Simulation summary

- tetragonal SrLaFeO₄ (I4mm, no. 107): r2SCAN+U largest atomic moment 3.86 μB, magnetisation 0.00 T, lead of parallel spins over the best other order -228 meV per magnetic atom; vs lab value: SrLaFeO4 (K2NiF4 type, I4/mmm): ordered moment = 4.96 μB (single crystal, for Fe)
- orthorhombic Hf₃Ni₅ (Cmcm, no. 63), (001) surface plane: the study of adsorption in HSE06+D4 (starting from r2SCAN's structures) adsorption energy of OH by HSE06+D4 -2.00 eV, adsorption energy of Cl by HSE06+D4 -2.50 eV, adsorption energy of Cl less that of OH by HSE06+D4 -0.49 eV
- monoclinic Tl₂PbZrSe₄ (C2/c, no. 15): r2SCAN+rVV10 volume 28 Å³ per atom; vs lab value: volume = 27.93 Å³/atom (296 K, diffraction)
- monoclinic Ag₈Ga₇BO₁₆ (C2/m, no. 12): r2SCANh magnetic moment 0.0 μB per atom